DFT results

Calculations on BaTiAg2Sb4 (space group P4mm) with DFT (LDA) yield a N(E) within ~0.2 eV of E_F of 0.533 states/eV per atom.
As measured, MnF2 (P42/mnm) has an ordered moment of 5 μB (rutile, for Mn). Calculations on rutile MnF2 (space group P42/mnm) with WC yield a max. atomic spin moment m_s of 4.272 μ_B.
With DFT-PBE, we obtain for HfTi7Si8 (space group Pm) (remark: doubtful: it includes the strain energy of another functional's geometry) a formation enthalpy of -0.77 eV per atom.
Calculations on TaWCr2P4 (space group Amm2) ([100]–[010] shear strain: +6.75%) with DFT-PBEsol yield a computed band gap E_g of 0.00 eV.
With PET-MAD-S 1.6 (machine-learned potential), we obtain for Y2Cl3Br3 (space group Pm) (remark: without LO-TO splitting) a highest optical phonon frequency at Γ of 254 1/cm.
Calculations on PbCaFeNbO6 (space group F-43m) with revPBE yield a computed band gap E_g of 0.00 eV.
Measurements on LiMgPdSn (F-43m) find a volume of 16.54 Å³/atom (diffraction). With DFT-PBEsol, we obtain for LiMgPdSn (space group F-43m) a cell volume per atom of 16.6 A^3/atom.
With MACE-MPA-0+D3(BJ) (machine-learned potential), we obtain for Hf2SnSiO8 (space group I-4m2) (+3% biaxial strain in the (100) plane) a strain-induced change in total energy of 23.07 meV/atom and an average in-plane stress (tensile positive) of 9.488 GPa.
With DFT-PBE, we obtain for MgZnO2 (space group R-3m) (ε_[1-100] = -1%, uniaxial) a cell volume per atom of 9.9 A^3/atom.
With PET-OMat-S (machine-learned potential), we obtain for Hf2WMoN4 (space group C2/m) a formation enthalpy of -0.85 eV per atom.
With CHGNet 0.3.0 (machine-learned potential), we obtain for Zn4S3Se (space group P3m1) a lowest optical-branch frequency at the BZ center (negative for an imaginary mode) of 36.61 1/cm.
Calculations on Rb2CdSeSO6 (space group R-3m) with DFT-r2SCAN yield a cell volume per atom of 16.6 A^3/atom.
With DFT-PBEsol, we obtain for SnSi3C4 (space group P3m1) (ε_biax = +1% in the (0001) plane) a strain-induced change in total energy of 3.391 meV/atom and an average in-plane stress (tensile positive) of 4.666 GPa.
With DFT (LDA), we obtain for GeSn5N8 (space group F-43m) (remark: doubtful) a harmonic mean of the directional hole effective masses of 0.762 m_e.
In the lab, Co (Fm-3m) shows a C12 of 160 GPa (298 K) and a C44 of 92 GPa (298 K). In the lab, Co (cubic close-packed (fcc), nanocrystalline, Fm-3m) shows an ordered moment of 1.8 μB (film, 21.6 nm, for Co, 300 K, SQUID magnetometry). Calculations on Co (space group Fm-3m) with DFT-PBE yield a C12 of 170.5 GPa, a C44 of 145.0 GPa and a max. atomic spin moment m_s of 1.714 μ_B.
With DFT-r2SCAN, we obtain for Mg2Co3Ni3C2 (space group P-4m2) a N(E) within ~0.2 eV of E_F of 0.535 states/eV per atom.